DFT results

[MACE-MPA-0 (machine-learned potential)] Ca4Au4Si3Ge [R3]: ΔHf = -0.57 eV atom⁻¹
[vdW-DF-cx] NaFeF₆ [R3̄, no. 148] (remark: doubtful): conduction-band effective mass = 5.55 m_0
[vdW-DF-cx] Rb5CuBiAs [R3m] (remark: doubtful: it includes the strain energy of another functional's geometry): ΔHf = -0.37 eV atom⁻¹
[PET-MAD-S 1.6 (machine-learned potential)] ZrCu₂Ga [P6₃/mmc, no. 194]: mean atomic volume = 15.1 Å³/atom
[r2SCAN+D3(BJ)] InBiSb2S3Te3 [Cm], Cm order with 100% unlike pairs (remark: doubtful): RI at 589 nm = 4.925
[BEEF-vdW] TiPt2Ni [I4/mmm]: D(E) averaged from about 0.4 eV below to about 0.4 eV above EF = 0.868 states/eV per atom
[r2SCAN] MnRhCoAl [F4̄3m, no. 216]: Debye temperature from elastic wave velocities = 510.2 K
[r2SCAN] Pt₃In₂ [P6₃/mmc, no. 194], under uniaxial strain of -3% in the [11̄00] direction (remark: doubtful): D(E) averaged from about 0.4 eV below to about 0.4 eV above EF = 0.214 states/eV per atom
[PBEsol+DMFT] Nb2WIrO8 [Imm2]: largest screened d-shell local moment in the paramagnetic phase = 0.151 Bohr magnetons, highest instantaneous on-site magnetic moment of the d electrons = 1.419 Bohr magnetons, quasiparticle mass renormalisation = 1.045
[HSE06] LaHfSbO₆ [P312, no. 149], (112̄0) in-plane biaxial strain of +1%, no out-of-plane cell relaxation: calculated minimum direct band gap = 5.191 eV, 50th-percentile optical transition energy = 10.80 eV, total energy per atom referenced to zero strain = 2.377 meV atom⁻¹, direction-averaged in-plane stress σip (positive for tension) = 2.980 GPa
[PBEsol] CeRhNiSnSb [P4/nmm, no. 129]: mean atomic volume = 19.5 Å³/atom
[r2SCAN] FeNiF₆ [R3̄, no. 148]: unit-cell edge length a = 4.949 Å, ρ_calc = 4.086 g cm⁻³, avg. NN distance rNN = 1.888 Å
[MACE-MPA-0 (machine-learned potential)] Ga₂Al₄P₃As₃ [P3m1, no. 156]: minimum optical phonon frequency ω_min at the Γ point (imaginary modes negative) = 45.16 cm-1
[HSE06] Rb₂SrCaAsP [Pm, no. 6], under uniaxial strain of +1.5% in the [100] direction: calculated minimum direct band gap = 1.948 eV, directionally averaged hole effective mass (harmonic mean) = 1.145 m_0, total energy per atom referenced to zero strain = 0.608 meV atom⁻¹, applied uniaxial stress (σ > 0 for tension) = 0.390 GPa
[r2SCAN] LiAgIn₂Se₄ [C2, no. 5]: unit-cell edge length a = 8.598 Å, unit-cell parameter b = 11.78 Å, lattice parameter c = 6.080 Å, ρ_calc = 5.038 g cm⁻³, avg. NN distance rNN = 2.583 Å
[HSE06] La₂NiAlO₆ [R3̄, no. 148], non-spin-polarized (remark: doubtful: it includes the strain energy of another functional's geometry): total energy minus that of the run with ferromagnetic starting moments = 867.7 meV per Ni atom
[r2SCAN+D3(BJ)] CCl₃F₃Ge [C2/m, no. 12], under uniaxial strain of +2% in the [100] direction: mean atomic volume = 21.9 Å³/atom
[r2SCAN+rVV10] YSc₅SiSe₃S₂ [Cm, no. 8]: D(E) averaged from about 0.4 eV below to about 0.4 eV above EF = 0.437 states/eV per atom
[HSE06] ordered Fe₃Ga₀.₅In₀.₅ [P4/mmm, no. 123] (remark: doubtful: it relaxed to a cell whose proportions differ from the given one's by over 8%): ΔHf = -0.02 eV atom⁻¹
[PBEsol] Ta₂O₅ [C2/m, no. 12], under uniaxial strain of +2.4% in the [100] direction: total energy per atom referenced to zero strain = 0.720 meV atom⁻¹, applied uniaxial stress (σ > 0 for tension) = 0.815 GPa
[PBEsol+SOC] MgMnF6 [P312]: maximum local spin moment = 2.678 Bohr magnetons, max. abs. orbital moment on a single atom = 0.024 Bohr magnetons
[HSE12] WAu₃ [Pmmn, no. 59], +1.5% axial strain along [010] at fixed cross-section: D(E) averaged from about 0.2 eV below to about 0.2 eV above EF = 0.697 states/eV per atom
[r2SCAN] Mo16AgAu [C2/m]: D(E) averaged from about 0.4 eV below to about 0.4 eV above EF = 0.817 states/eV per atom
[optPBE-vdW] Pd₂In [Pnma, no. 62] (remark: doubtful: it includes the strain energy of another functional's geometry): ΔHf = -0.47 eV atom⁻¹ [experiment: formation enthalpy = -181.2 kJ/mol (powder, 320 K, liquid-tin solution calorimetry)]
[AM05] LiOsBr₆ [R3̄m, no. 166], P = 1 GPa: mean atomic volume = 30.9 Å³/atom
[PBEsol] CuGeF₄ [C2/c, no. 15], P = 9 GPa: net magnetization = 0.15 μB per atom
[mBEEF] Y8Te3 [R-3m]: calculated Eg = 0.00 eV
[r2SCAN] wolframite-type MgWO₄, +0.5% (001) biaxial strain (remark: doubtful): directionally averaged hole effective mass (harmonic mean) = 2.512 m_0
[r2SCAN] La₂LuAlO₆ [I4/m, no. 87] (remark: doubtful): directionally averaged hole effective mass (harmonic mean) = 1.310 m_0
[HISS] Ta4CrW3N4 [I4mm]: D(E) averaged from about 0.4 eV below to about 0.4 eV above EF = 0.217 states/eV per atom
[r2SCAN] wurtzite ZnSe, under uniaxial strain of -0.75% in the [11̄00] direction: conduction-band effective mass = 0.13 m_0 [experiment: unstrained ZnSe (F-43m): electron mass = 0.134 m_e]
[PBEsol] InSbSe₂ [R3̄m, no. 166]: VRH shear modulus G = 22.36 GPa, Hill-averaged Young's modulus = 57.77 GPa, C11 = 81.24 GPa, C12 = 27.02 GPa, C13 = 38.24 GPa, C33 = 51.85 GPa